Computed values

Formula & Space group & Case & Functional & Remark & Result & observed \\
\hline
cubic NbN & - & - & BEEF-vdW & - & ΔHf -0.88 eV atom⁻¹ & NbN (phase not stated): formation enthalpy -56.2 kcal/mol (298 K) \\
Ce15B8N25 & R-3c & - & r2SCAN meta-GGA & - & cell volume per atom 12.7 Å³/atom & volume 13.38 Å³/atom (diffraction) \\
spinel HgCr2S4 & - & - & AM05 & - & cell volume per atom 18.8 Å³/atom & - \\
BaSO4 & Pnma & - & revTPSS & - & ΔHf -2.25 eV atom⁻¹ & formation enthalpy -1473.2 kJ/mol (298 K) \\
TbPO4 & I41/amd & - & revPBE+D3 & 4f levels left out & calculated E_gap 6.12 eV & - \\
RbAuI3 & C2/m & based on the r²SCAN-rVV10 crystal structure & G₀W₀@r2SCAN & - & calculated E_gap 1.04 eV & band gap 1.11 eV (distorted double perovskite, monoclinic, powder absorption spectroscopy) \\
chromite (FeCr2O4) & - & - & rVV10 & - & aggregate shear modulus 55.8 GPa; Young's modulus (isotropic average) 152 GPa; ν_iso 0.359; elastic constant C11 230 GPa; elastic constant C12 154 GPa; elastic constant C13 154 GPa & shear modulus 104.9 GPa (chromite, spinel, single crystal, 298 K), C11 322.5 GPa (chromite, single crystal, 298 K), C12 143.7 GPa (chromite, single crystal, 298 K) \\
rock-salt PbTe & Fm-3m & based on the r²SCAN-rVV10 crystal structure & GLLB-SC & - & calculated smallest valence-to-conduction band separation at the same k-point 1.44 eV & smallest direct gap 0.32 eV (rocksalt, 300 K) \\
zinc-blende GaP & - & - & rVV10 & - & elastic constant C33 122 GPa; elastic constant C44 63.2 GPa; elastic constant C66 63.2 GPa & C44 70.47 GPa (zincblende, single crystal, 300 K, n-type, 1-8e16 cm-3) \\
chalcopyrite CuGaSe2 & - & - & PBE0 & - & characteristic Debye temperature Θ 284 K & Debye temperature 275 K (chalcopyrite) \\
chalcopyrite ZnSnP2 & I-42d & - & PBEsol, harmonic, on the crystal relaxed again in that & - & maximum Gamma-point phonon wavenumber with the LO-TO correction 350 cm-1 & - \\
chalcopyrite AgAlTe2 & - & - & SCAN & - & calculated E_gap 1.50 eV & band gap 2.27 eV (300 K, room-temperature measurement quoted from Tell et al.) \\